Q: What does hybrid DFT (HSE06) give for ordered Ca3In0.5Ga0.5O (space group #225)?
A: The volume is 22.6 A^3/atom.

Q: What does DFT-PBEsol give for thorium(IV) nitride (space group #166)?
A: The volume is 16.5 A^3/atom.
When it is measured, the volume is 16.96 Å³/atom (diffraction).